We ran DFT (r2SCAN) on rock-salt SrTe [Fm-3m] (-0.8% biaxial strain in the (001) plane) and found that its direction-averaged hole mass mh (harmonic mean) is 0.378 m0, its strain energy is 1.539 meV per atom and its mean in-plane normal stress in the tension-positive convention is -0.764 GPa. We ran DFT-PBE on O8Si3Zr [C2, no. 5] (remark: doubtful) and found that its direction-averaged hole mass mh (harmonic mean) is 3.903 m0. We ran DFT-PBE on Ba2Ta2O7 [Fd-3m] (remark: doubtful) and found that its direction-averaged hole mass mh (harmonic mean) is 1.125 m0. We ran RPBE on Ag2CO3 [C2/m, no. 12] and found that its direction-averaged hole mass mh (harmonic mean) is 1.703 m0. We ran vdW-DF2 on Mo4S5Se3 [Cm] (-3.6% biaxial strain in the (100) plane, other dimensions held) and found that its direction-averaged hole mass mh (harmonic mean) is 1.155 m0, its strain energy is 37.58 meV per atom and its mean in-plane normal stress in the tension-positive convention is -8.323 GPa. We ran DFT-PBEsol on TlPbBr3 [Pm-3m] and found that its direction-averaged hole mass mh (harmonic mean) is 0.125 m0, its G_Hill is 6.70 GPa, its Young's modulus (Voigt–Reuss–Hill average) is 18.29 GPa, its C11 is 55.88 GPa and its C12 is 5.95 GPa. When CsAu [Pm-3m] (-2.25% uniaxial strain along [111]) is calculated with DFT (r2SCAN), the direction-averaged hole mass mh (harmonic mean) is 0.133 m0. We ran DFT (r2SCAN) on rutile-type F2Mg and found that its direction-averaged hole mass mh (harmonic mean) is 3.088 m0. When GeSi2O6 [C2] (-2.4% uniaxial strain along [001]) is calculated with DFT-PBE (remark: doubtful), the direction-averaged hole mass mh (harmonic mean) is 3.266 m0. When As2Cd [I4_122, no. 98] is calculated with DFT-PBEsol (remark: doubtful: the gap is so narrow that the bands may be inverted), the direction-averaged hole mass mh (harmonic mean) is 0.167 m0. In the lab, it shows a hole mass of 0.094 m_e (along c, cyclotron resonance). When Al2CaO6Sn [R32, no. 155] is calculated with vdW-DF-cx (remark: doubtful), the direction-averaged hole mass mh (harmonic mean) is 1.922 m0. When Cs2HfS3 [P21/m] is calculated with DFT-PBEsol (remark: doubtful), the direction-averaged hole mass mh (harmonic mean) is 0.819 m0. We ran r²SCAN+D3(BJ) on Zr3Se2S4 [P-1] and found that its direction-averaged hole mass mh (harmonic mean) is 0.727 m0. We ran DFT-PBEsol on SiSn [P3m1, no. 156] (remark: doubtful: the gap is so narrow that the bands may be inverted) and found that its direction-averaged hole mass mh (harmonic mean) is 0.104 m0. We ran DFT-PBE on In3N4Sc [Pc, no. 7] (remark: doubtful) and found that its direction-averaged hole mass mh (harmonic mean) is 0.428 m0. When Ca2AgInO4 [P4/mmm] is calculated with PW91 (remark: doubtful), the direction-averaged hole mass mh (harmonic mean) is 0.628 m0. When Al2BP3 [P3m1] is calculated with TPSS, the direction-averaged hole mass mh (harmonic mean) is 0.422 m0. We ran DFT (r2SCAN) on Cr2K3LiO8 [P-3m1, no. 164] (remark: doubtful) and found that its direction-averaged hole mass mh (harmonic mean) is 3.567 m0. We ran DFT-PBEsol on HfSe8Si2Zr [C222, no. 21] (remark: doubtful) and found that its direction-averaged hole mass mh (harmonic mean) is 0.578 m0. When Ga6N8SiZn [P-42m, no. 111] (+2.4% [110]/[001] shear strain) is calculated with DFT-PBEsol (remark: doubtful), the direction-averaged hole mass mh (harmonic mean) is 0.499 m0. We ran DFT (LDA) on an atomically thin sheet of Al2SSe and found that its direction-averaged hole mass mh (harmonic mean) is 2.277 m0. When an atomically thin sheet of SSe3W2 is calculated with PW91, the direction-averaged hole mass mh (harmonic mean) is 0.447 m0. We ran DFT-PBEsol on greenockite (CdS) (+2.25% [0001]/[1-100] shear strain) and found that its direction-averaged hole mass mh (harmonic mean) is 0.327 m0, its strain energy is 0.586 meV per atom and its shear stress τ is 0.339 GPa. In experiments on unstrained CdS (P63mc), the hole mass is 0.8 m_e (density-of-states). We ran DFT-PBEsol on MgZnSnGeO6 [R3] (at 4 GPa) and found that its direction-averaged hole mass mh (harmonic mean) is 2.157 m0.